{"formula": "Cs2MnCrO4", "sg": "I-4", "xc": "r2SCAN+rVV10", "net magnetic moment μ [Bohr magnetons per atom]": 0.38}
{"formula": "Ca(N3)2", "sg": "I422", "xc": "r²SCAN", "net magnetic moment μ [Bohr magnetons per atom]": 0.00}
{"formula": "EuPtAs", "sg": "I4_1md", "xc": "r²SCAN", "net magnetic moment μ [Bohr magnetons per atom]": 0.00, "experimental value": "saturation moment per atom 2.333 μB (tetragonal LaPtSi-type, single crystal, in a saturating field, 2 K, isothermal magnetisation)"}
{"formula": "Ti3Sb", "sg": "P63/mmc", "xc": "r²SCAN", "net magnetic moment μ [Bohr magnetons per atom]": 0.00}
{"formula": "LiCoCuSi", "sg": "F-43m", "xc": "r²SCAN", "net magnetic moment μ [Bohr magnetons per atom]": 0.00}
{"formula": "InIrS3", "sg": "P21/c", "xc": "r²SCAN", "net magnetic moment μ [Bohr magnetons per atom]": 0.00}
{"formula": "Li5Co2MnO8", "sg": "P-1", "xc": "r2SCAN+U", "net magnetic moment μ [Bohr magnetons per atom]": 0.00}
{"formula": "Rb2SmScTe4", "sg": "R-3m", "xc": "r2SCAN+rVV10", "remark": "4f moments left out", "net magnetic moment μ [Bohr magnetons per atom]": 0.00}
{"formula": "LaLu4N5", "sg": "R-3m", "xc": "r²SCAN", "net magnetic moment μ [Bohr magnetons per atom]": 0.00}
{"formula": "Ta2Nb3B6", "sg": "Cmmm", "xc": "GGA-PBE", "net magnetic moment μ [Bohr magnetons per atom]": 0.00}
{"formula": "YIr3B2", "sg": "P6/mmm", "xc": "r²SCAN", "net magnetic moment μ [Bohr magnetons per atom]": 0.00}
{"formula": "SnBr2", "sg": "P63/m", "xc": "r2SCAN+rVV10", "net magnetic moment μ [Bohr magnetons per atom]": 0.00}
{"formula": "PbLuAgF6", "sg": "P-62c", "xc": "PBE0", "net magnetic moment μ [Bohr magnetons per atom]": 0.00}
{"formula": "As", "sg": "R3", "xc": "r2SCAN+rVV10", "net magnetic moment μ [Bohr magnetons per atom]": 0.00}
{"formula": "K3GdF6", "sg": "P2_1/m", "xc": "r2SCAN+rVV10", "remark": "the magnetic order is undecided", "net magnetic moment μ [Bohr magnetons per atom]": 0.70}
{"formula": "KSbO3", "sg": "Fd-3m", "xc": "HSE06", "net magnetic moment μ [Bohr magnetons per atom]": 0.00}